When MnO2 (P42nm) (12 GPa) is calculated with LDA, the calculated electronic band gap is 0.20 eV. As measured, MnO2 (P42/mnm) at ambient pressure has a band gap of 0.26 eV (powder).
We ran revPBE+D3(BJ) on Mg2Sb (Fm-3m) (constrained to the Mg2Pb lattice) and found that its calculated electronic band gap is 0.00 eV.